orthorhombic yttrium indium oxide by r²SCAN => calculated E_gap 3.43 eV [experiment: YInO3 (P63cm): band gap = 3.8 eV (powder, diffuse reflectance edge)]
thallium(I) oxide (space group P-3m1) by HSE06 => calculated E_gap 0.83 eV
tetragonal barium peroxide (space group I4/mmm) by HSE06 => calculated E_gap 3.82 eV
BaSbClF₆ (space group R3m) by r²SCAN => calculated E_gap 3.34 eV
CdCl2-type cadmium bromide by HSE06 => calculated E_gap 4.03 eV [experiment: band gap = 4.5 eV]
actinium bromide (space group P6₃/m) by DD-r2SCANH with spin-orbit coupling => calculated E_gap 6.09 eV
CdNa₂SiO₄ (space group I-42m) by HSE06 => calculated E_gap 3.72 eV
Li3LaBi2 (space group P-3m1) by HSE06 => calculated E_gap 0.34 eV
Ga₉As₇S₂Cl₂ (space group Imm2) by HSE06 => calculated E_gap 1.48 eV
titanium dioxide (space group Fd-3m) by HSE06 => calculated E_gap 4.94 eV [experiment: TiO2 (phase not stated): band gap = 3.2 eV (pure)]
cesium selenocyanate (space group P4/nmm) by HSE06 => calculated E_gap 4.67 eV
antimony phosphate (space group P2₁/m) by HSE06 => calculated E_gap 5.23 eV
Mn₂BaN₂ (space group I4/mmm) by r²SCAN => calculated E_gap 0.33 eV
scandium(III) telluride (space group R-3c) by HSE06 => calculated E_gap 1.05 eV
Ni₃MgCa₂N₃ (space group Amm2) by r²SCAN => calculated E_gap 0.00 eV
CoRbCs₂Cl₆ (space group Fm-3m) by HSE06 => calculated E_gap 3.53 eV
Sc2WN4 (space group Fd-3m) by HSE06 => calculated E_gap 1.96 eV
lead fluorobromide (space group P-6m2) by HSE06 => calculated E_gap 3.64 eV
Ga₂BAs₃O₁₂ (space group C2) by DD-RSH-CAM with spin-orbit coupling => calculated E_gap 8.88 eV
YSc3(BO3)4 (space group R32) by r²SCAN => calculated E_gap 5.13 eV
LiMgH3 (space group Pna21) by GW (G0W0@r2SCAN) => calculated E_gap 6.26 eV
Sr3Pb5TeBr14 (space group Cm) by HSE06+D3 => calculated E_gap 2.60 eV
Tl₃TeO₃F (space group R3) by DD-r2SCANH with spin-orbit coupling => calculated E_gap 3.66 eV
Si₇PH₇ (space group P1) by HSE06 => calculated E_gap 2.67 eV